crystal & space group & system & method & remark & result & experiment \\
\hline
cesium aluminum hydride Cs$_{2}$AlH$_{5}$ & P4/mmm & - & r2SCAN meta-GGA & - & calculated VBM–CBM gap 2.62 eV & - \\
potassium copper phosphide K$_{5}$CuP$_{2}$ & R$\bar{3}$m & - & HSE06 hybrid DFT & doubtful & hole conductivity effective mass (directional harmonic mean) 4.279 m_e & - \\
kotulskite (PdTe) & P63/mmc & - & DFT-LDA & - & elastic-constant Debye temperature T$_{D}$ 207.2 K & Debye temperature 213 K (NiAs-type hexagonal, single crystal, calorimetric, low-temperature specific heat) \\
strontium tantalum oxide SrTa$_{7}$O$_{9}$ & P4/mmm & - & MACE-MPA-0 (machine-learned potential) & - & C$_{44}$ 83.16 GPa; Poisson's ratio (Voigt–Reuss–Hill average) 0.311; aggregate compressional wave velocity V$_{P}$ 5.266 km/s; polycrystalline shear wave velocity 2.760 km/s; elastic-constant Debye temperature T$_{D}$ 390.7 K & - \\
vanadium nickel germanide VNiGe & P$\bar{6}$m2 & - & PET-OMAD-S (machine-learned potential) & - & mean atomic volume 12.5 Å³ per atom & - \\
TaZr2S2Se4 & P3m1 & - & DFT-LDA & - & electronic density of states near the Fermi level (within about 0.2 eV) 0.436 states/eV per atom & - \\
Li2MgCl2Br2 & Cmmm & - & DFT (PBEsol) & - & elastic-constant Debye temperature T$_{D}$ 255.1 K & - \\
NdMgPO & R$\bar{3}$m & (11$\bar{2}$0) biaxial strain, ε = -0.8% & PET-OMat-S (machine-learned potential) & - & elastic strain energy 1.092 meV per atom; mean in-plane normal stress in the tension-positive convention -1.174 GPa & - \\
ScInPbBr6 & P312 & - & DSH & - & calculated minimum direct energy gap 4.351 eV & - \\
Sn$_{4}$Ta$_{4}$TeSe$_{3}$ & I4mm & (001) biaxial strain, ε = +2% & rVV10 & - & electronic density of states near the Fermi level (within about 0.4 eV) 0.425 states/eV per atom; mean in-plane normal stress in the tension-positive convention 2.814 GPa & - \\
calcium iron nickel silicide CaFeNiSi$_{2}$ & I$\bar{4}$m2 & (001) biaxial strain, ε = -1% & r2SCAN-L & doubtful: the average over energy may be far from the value at the Fermi level itself, and can even change the other way & electronic density of states near the Fermi level (within about 0.2 eV) 0.423 states/eV per atom & - \\
intermetallic Fe$_{5}$CoNi & Cm & (100) biaxial strain, ε = -1.5% & GAM & - & electronic density of states near the Fermi level (within about 0.2 eV) 0.798 states/eV per atom; spin polarization near the Fermi level -65.90 %; largest single-site spin moment (m$_{max}$) 2.895 μ_B; elastic strain energy 5.151 meV per atom; mean in-plane normal stress in the tension-positive convention -3.997 GPa & - \\
EuMgAl3 & I-4m2 & - & r2SCAN meta-GGA & - & calculated VBM–CBM gap 0.00 eV & - \\
lithium chromium hydride Li$_{3}$CrH$_{6}$ & C2/m & - & r2SCAN meta-GGA & - & hole conductivity effective mass (directional harmonic mean) 0.756 m_e; largest single-site spin moment (m$_{max}$) 2.973 μ_B & - \\
cobalt gold silicide CoAu$_{7}$Si$_{2}$ & I4/mmm & - & DFT (PBEsol) & doubtful: two programs disagree under PBEsol & electronic density of states near the Fermi level (within about 0.2 eV) 0.701 states/eV per atom & - \\
GaTaO4 & C2/m & - & DFT (PBEsol) & - & enthalpy of formation -2.52 eV atom⁻¹ & - \\
intermetallic Co$_{2}$AgAl & P4/mmm & - & MACE-MPA-0 (machine-learned potential) & - & mean atomic volume 13.2 Å³ per atom & - \\
Ta6PtAl & Pm-3 & - & r2SCAN meta-GGA & - & electronic density of states near the Fermi level (within about 0.2 eV) 1.086 states/eV per atom; Voigt–Reuss–Hill shear modulus 104.9 GPa; E$_{VRH}$ 270.8 GPa; C$_{11}$ 404.7 GPa; C$_{12}$ 121.9 GPa; C$_{44}$ 85.71 GPa & - \\
intermetallic AuIn$_{2}$ & Pnma & - & OFR2 & - & electronic density of states near the Fermi level (within about 0.4 eV) 0.398 states/eV per atom & - \\
hafnium selenide Hf$_{5}$Se$_{4}$ & I4/m & - & PET-OMat-S (machine-learned potential) & - & enthalpy of formation -0.95 eV atom⁻¹ & - \\
TaW6Mo & P4/mmm & - & r2SCAN+rVV10 & - & enthalpy of formation -0.06 eV atom⁻¹ & - \\
magnesium rhodium zinc silicide MgRh$_{2}$Zn$_{3}$Si$_{2}$ & P3m1 & - & HSE06 hybrid DFT & - & calculated VBM–CBM gap 0.00 eV & - \\
Pb$_{2}$Y$_{2}$ZnW$_{2}$O$_{12}$ & R$\bar{3}$ & - & PBE0 & - & calculated VBM–CBM gap 4.52 eV & - \\
ordered K$_{0.2}$Na$_{0.8}$Br & Immm & - & PET-OMat-S (machine-learned potential) & without LO-TO splitting & maximum zone-center phonon frequency (no LO-TO splitting) 172 cm^-1 & - \\